monoclinic K2Sn2Se5 [C2/c, no. 15] (under 4.5 GPa) was studied in HSE06@PBE, where its calculated direct band gap equals 1.593 eV. orthorhombic Zr3GeO8 [Amm2, no. 38] was studied in MACE-MPA-0+D3(BJ) (machine-learned potential), where its volume per atom equals 11 Å³/atom. In experiments on Zr3GeO8 (I-42m), the volume is 10.91 Å³/atom (diffraction). Within PBEsol, monoclinic AuIn3 [C2/m, no. 12] ((001) plane strained biaxially by -1.5%) (remark: doubtful) is found to have an avg. Fermi velocity v_F of 9.698 10⁵ m/s and a strain energy E_s of 1.860 meV per atom. Within PBE, hexagonal Pd2Ge [P6_3/mmc, no. 194] (remark: doubtful: the k-mesh, or the interpolation on it, may be too coarse) is found to have a N(E) within ~0.2 eV of E_F of 0.574 states/eV per atom. hexagonal YCo5 [P6/mmm, no. 191] was studied in vdW-DF-C09, where its calculated band gap equals 0.0 eV. Within r²SCAN+rVV10, orthorhombic MgCo2O4 [Pmmn, no. 59] ((100) plane strained biaxially by -2.4%) is found to have a calculated direct band gap of 1.441 eV. monoclinic GeO2 [C2/c, no. 15] ((001) plane strained biaxially by -0.5%) was studied in PET-OMAD-S (machine-learned potential), where its volume per atom equals 16 Å³/atom. When unstrained GeO2 (P42/mnm) is measured, the volume is 9.21 Å³/atom (diffraction). Within LAK, beta-Sn [I41/amd] is found to have a volume per atom of 30 Å³/atom. Measurements on it find a volume of 27.06 Å³/atom (298 K, diffraction). MgCd2Te3 [P3m1] (+2.4% uniaxial strain along [11-20]) was studied in PBEsol, where its electron band mass equals 0.09 m_e. Within PET-MAD-S 1.6 (machine-learned potential), monoclinic KAu3S2 [C2/m, no. 12] (uniaxial [001] strain of +2.25%) is found to have a volume per atom of 27 Å³/atom. Within PBE, Mg2C2O3Te3 [C2] is found to have a calculated density of 3.439 g/cm³, a nearest-neighbor distance averaged over all atoms of 1.691 Å, a lattice constant a of 8.891 Å, a lattice constant b of 8.575 Å, a c-axis lattice parameter of 6.381 Å and a lattice angle β of the conventional cell of 91.83 deg. rhombohedral Fe2O3 [R-3c, no. 167] was studied in PBE, where its N(E) within ~0.2 eV of E_F equals 0.753 states/eV per atom, its spin polarisation of the electronic states near the Fermi level equals -99.75 % and its largest on-site spin moment equals 0.908 μB. As measured, Fe2O3 (α, corundum, R-3c) has an ordered moment of 5 μB (for Fe).